Simulation summary

When La2 O6 Te1 (space group No. 148) is calculated with LAK, the mean atomic volume is 15 Å³/atom. We ran r2SCAN on aluminum gallium arsenide (Al3GaAs4) (space group No. 215) ((111)-plane biaxial strain: -2.25%) and found that its mean atomic volume is 22 Å³/atom. We ran PBEsol on rock-salt GeSe (space group No. 225) and found that its mean atomic volume is 22 Å³/atom. When GeSe (Pnma) is measured, the volume is 22.57 Å³/atom (diffraction). We ran optB88-vdW on CdZn3Te4 (space group P3m1) and found that its mean atomic volume is 32 Å³/atom.